Formula & Symmetry & Case & lab value & Functional & Result \\
\hline
chalcopyrite magnesium silicon arsenide & I$\bar{4}$2d, tetragonal & - & band gap = 1.83 eV & evGW0 & computed bandgap 2.18 eV \\
OsPdSc$_2$ (311) & Fm$\bar{3}$m, cubic & - & - & r²SCAN+rVV10 & surface energy 2.39 J/m2 \\
Gd$_2$I$_2$Sn & P$\bar{3}$m1, trigonal & - & - & r²SCAN+rVV10 & computed bandgap 0.12 eV \\
BeO$_2$Zn & Pna2$_1$, orthorhombic & temperature: 300 & - & Boltzmann equation in r²SCAN & directionally averaged lattice thermal conductivity κ$_L$ at 300 K from the r2SCAN phonon BTE 22.92 W/mK; lowest directional κ$_L$ at 300 K (r2SCAN) 20.82 W/mK; max/min LTC anisotropy at 300 K (DFT-r2SCAN + BTE) 1.16; average phonon linewidth-to-frequency ratio at 300 K from the Boltzmann transport equation with r2SCAN 0.91 %; r2SCAN BTE coherent share of κ$_{lat}$ at 300 K 1.61 % \\
Ca$_2$InN$_4$Sb & Pmn2$_1$, orthorhombic & - & - & r²SCAN & clamped-ion permittivity ε$_∞$ computed with the r2SCAN functional 5.64 \\
Heusler Co2MnGa & Fm-3m & (110) surface & - & r²SCAN & surface energy 2.07 J/m2 \\
Cu$_2$Si$_2$Y (112) & P4/nmm, tetragonal & - & - & r²SCAN & electron work function 4.17 eV \\
Mg2Al4Ge5O18 & Cccm & - & - & HSE & computed bandgap 5.75 eV \\
Ag2ZnGeS4 & Pmn21 & - & Ag2ZnGeS4 (tetragonal): density = 4.6799 g/cm³ (calculated from X-ray lattice parameters) & r²SCAN & mass per unit volume 4.66 g/cm^3; energy above the convex hull of competing phases 13 meV atom⁻¹; cohesive energy E$_c$ 3.32 eV/atom \\
AlB2-type zirconium diboride (10$\bar{1}$2) & - & - & - & r²SCAN & surface energy 3.54 J/m2 \\
lithium orthovanadate (Li$_3$VO$_4$) & Pmn2$_1$, orthorhombic & - & optical gap = 3.87 eV (single crystal, UV-visible transmission edge) & an optimally tuned hybrid & computed bandgap 6.95 eV \\
Nb$_3$O$_6$Ti & R$\bar{3}$, rhombohedral & - & - & AMSET (r²SCAN's bands fitted to HSE06's, with spin-orbit coupling) & μ$_p$ at 300 K from AMSET 14.91 cm² V⁻¹ s⁻¹; AMSET power factor S²σ at optimal hole doping at 300 K 19.2 μW/(cm K²); Seebeck coefficient calculated with AMSET at 300 K and a hole concentration of 10¹⁹ cm⁻³ 411 μV K⁻¹; p-type zT_max at 300 K for an assumed κ$_{lat}$ 0.38; hole drift mobility along the second-best axis at T = 300 K from AMSET 21 cm² V⁻¹ s⁻¹; polar optical phonon scattering rate of holes in the pure crystal at 300 K 37.1 per ps \\